Computed values

| Formula | Space group | System | Method | Bulk modulus [GPa] | lab value |
|---|---|---|---|---|---|
| hexagonal lithium iodate | - | - | DFT-PBEsol | 39 | bulk modulus = 33.5 GPa |
| cubic elemental sodium | #229 | - | DFT (r2SCAN) | 8 | bulk modulus = 6.8 GPa (experimental value quoted from Kittel's table) |
| cubic rubidium sulphide | - | - | DFT-PBEsol | 18 | - |
| rhombohedral AlBN2 | #160 | (0001)-plane biaxial strain: +3% | DFT-PBEsol | 209 | - |
| 2H-aluminium nitride | - | under 20 GPa | PET-OMAD-S (machine-learned potential) | 272 | AlN (P63mc) at ambient pressure: bulk modulus = 201 GPa (ceramic, hot pressed, 1% porosity) |
| sudburyite (palladium monoantimonide) | #194 | - | DFT-PBEsol | 122 | - |
| VMoC | I-4m2 | - | PET-MAD-S 1.6 (machine-learned potential) | 209 | - |
| zinc-blende ZnO | - | (001)-plane biaxial strain: +2% | DFT-PBEsol | 141 | unstrained ZnO (wurtzite, P63mc): bulk modulus = 144 GPa (single crystal, average computed from measured stiffnesses) |
| cubic Ru4Al3Si | #229 | - | PET-OMAD-S (machine-learned potential) | 219 | - |
| KAlSi | F-43m | - | DFT-PBEsol | 38 | - |
| orthorhombic InAlPAs | #25 | (001)-plane biaxial strain: -0.5% | DFT-PBEsol | 71 | - |
| cristobalite-like germanium(IV) selenide | #122 | - | DFT-PBEsol | 18 | - |
| GaAl3N4 | P-4m2 | +2% uniaxial strain along [001] | DFT-PBEsol | 193 | - |
| rock-salt caesium bromide | - | - | DFT-PBE | 10 | CsBr (B2 (CsCl-type), Pm-3m): bulk modulus = 15.7 GPa |
| calcite (calcium carbonate) | - | - | DFT-PBEsol | 81 | bulk modulus = 70.2 GPa (calcite, isotropic polycrystalline average) |
| LaPO4 | I41/amd | - | DFT-PBEsol | 124 | LaPO4 (monazite, P21/c): bulk modulus = 99 GPa |
| AlB2-type TaB2 | P6/mmm | at 6 GPa | DFT-PBEsol | 344 | TaB2 (AlB2-type hexagonal, P6/mmm): bulk modulus = 336.3 GPa (powder, equation of state from high-pressure X-ray diffraction) |
| rhombohedral GaScAl2N4 | #166 | - | PET-OMAD-S (machine-learned potential) | 232 | - |
| rock-salt SrS | Fm-3m | - | PET-OMAD-S (machine-learned potential) | 51 | bulk modulus = 58 GPa (powder) |
| SnPb2S2Se | I4/mmm | - | DFT-PBEsol | 58 | - |
| rock-salt calcium sulphide | #225 | under 4 GPa | DFT-PBEsol | 78 | CaS (Fm-3m): bulk modulus = 64 GPa (high-pressure equation of state) |
| hexagonal NaHg2 | #191 | - | PET-OMAD-S (machine-learned potential) | 32 | - |
| cubic caesium auride | #221 | (110)-plane biaxial strain: +1.6% | DFT-PBEsol | 13 | - |
| tetragonal Nb2Si2CN | #99 | - | PET-MAD-S 1.6 (machine-learned potential) | 223 | - |